First-principles data

## CaO2 (C2/c)
PBEsol results
Debye temperature (elastic): 547.9 K

## orthorhombic Ga2Al2As3Bi (No. 42)
PET-MAD-S 1.6 (machine-learned potential) results
E_f: -0.4 eV atom⁻¹

## rhombohedral PbSnTe2 (No. 160), uniaxial strain ε = -2.4% along [1-100]
LDA results
remark: without LO-TO splitting
highest Γ-point phonon frequency: 142 cm-1
experimental value: unstrained Pb0.5Sn0.5Te (alloy, cubic rocksalt, Fm-3m): highest zone-centre phonon = 29.04 cm⁻¹ (5 K, inelastic neutron scattering)

## orthorhombic ZnCdCu4O6 (No. 25)
LDA results
E_f: -1.0 eV atom⁻¹

## cubic Mg4CoPt3Sb4 (No. 215)
LDA results
density of electronic states g(E) within roughly 0.4 eV on either side of the Fermi level: 0.524 states/eV per atom

## tetragonal BaCaZnAu2 (No. 119)
PBEsol results
bulk modulus K: 49 GPa

## cubic BaO (No. 216)
LAK results
remark: doubtful: it includes the strain energy of another functional's geometry
energy difference ΔE with respect to the P63/mmc phase: 54.16 meV per atom

## cubic NaAg3HfS4 (No. 215), +3.38% shear deformation between [001] and [110]
r²SCAN results
strain-induced change in total energy: 0.800 meV per atom
shearing stress: 0.301 GPa

## NaInTe2 (P-4m2)
HSE06 results
calculated min. direct gap: 1.463 eV

## tetragonal Ta4CoSi (No. 97), uniaxial strain ε = -1.6% along [110]
HSE06 results
calculated band gap Eg: 0.0 eV

## tetragonal B4CO4 (No. 82)
HISS results
calculated min. direct gap: 8.318 eV
orientationally averaged effective hole mass (harmonic average): 1.727 m0
shear modulus (VRH average): 249.7 GPa
Hill-averaged Young's modulus: 579.2 GPa
second-order elastic constant C11: 549.5 GPa
second-order elastic constant C12: 172.8 GPa

## cubic Au2S (No. 224), uniaxial strain ε = +0.8% along [111]
PBEsol results
average volume per atom: 24 Å3/atom
experimental value: unstrained Au2S (Pn-3m): volume = 21.09 Å³/atom (diffraction)